Calculated properties

ZnMgO2 (P3m1), +3.6% uniaxial strain along [0001] by LDA => computed smallest direct gap 1.753 eV [experiment: ZnMgO2 (alloy, P63mc): band gap = 4.5 eV (film)]